Computed values

crystal, space group, case, method, remark, result, experiment
Hf₄Ga₂BC, "R3m, No. 160", 1 + 1 superlattice, LDA, -, density of states within about 0.4 eV of the Fermi level 0.611 states/eV per atom, -
CaIrPtSi₂, "P4/nmm, No. 129", -, r²SCAN, -, theoretical band gap 0.00 eV, -
AgGa₃As₂Se₂, "P4̄m2, No. 115", -, r²SCAN, -, mean electron effective mass 0.06 m_e, -
orthorhombic IrSi, -, -, vdW-DF-cx, doubtful: it includes the strain energy of another functional's geometry, formation energy -0.68 eV/atom, formation enthalpy -129 kJ/mol
AgAuIn₄, "P6̄m2, No. 187", 3 + 3 superlattice, HSE06, "doubtful: differences from other cells or methods may come from unequal k-meshes, smearings or other settings", density of states within about 0.4 eV of the Fermi level 0.307 states/eV per atom, -
Ga₂VPO₈, "P4̄, No. 81", 2 + 2 superlattice, HSE06, -, density 2.777 g/cm³; mean distance to the nearest neighbour 1.644 Å; lattice constant a 5.185 Å; lattice constant c 15.54 Å; mean distance from V to its 4 nearest neighbours 1.692 Å; mean distance from P to its 4 nearest neighbours 1.527 Å, -
tetragonal Cr₂B, -, -, TM, -, density of states within about 0.4 eV of the Fermi level 0.806 states/eV per atom, -
LuScMn₂Ru₂Si₂Ge₂, "P2, No. 3", 2 + 2 superlattice, PBEsol, -, volume 15.7 Å³/atom, -
Hf₂NiCu₃AlGa, "P3m1, No. 156", 1 + 1 superlattice, PET-OMat-S (machine-learned potential), -, formation energy -0.39 eV/atom, -
CsLaCdS₃, "Cmcm, No. 63", -, WC, -, onset of strong absorption (10 per μm) 3.211 eV; reflectance at 589 nm 19.05 %; refractive index at 589 nm 2.549; extinction coefficient at 589 nm 0.000; refractive index at 193 nm 1.899; extinction coefficient at 193 nm 1.630, -
Al₂NbVO₈, "F4̄3m, No. 216", 1 + 1 superlattice, r²SCAN, -, volume 11.6 Å³/atom, -
Ge₂SeTe, "Pm, No. 6", -, LAK, -, median energy of the optical transitions 2.835 eV, -
Fe3Ni3C2, P321, 1 + 1 superlattice, r²SCAN, doubtful, volume 10.0 Å³/atom, -
HfCo₄Zn, "F4̄3m, No. 216", -, HSE03, -, theoretical band gap 0.00 eV, -
La₂CoPdGe₄Si₂, "P4mm, No. 99", 1 + 1 superlattice, PBEsol, -, density of states within about 0.4 eV of the Fermi level 0.343 states/eV per atom, -
Hf₂WAl₂Ga, "C2/m, No. 12", -, HSE06, -, density of states within about 0.4 eV of the Fermi level 0.430 states/eV per atom, -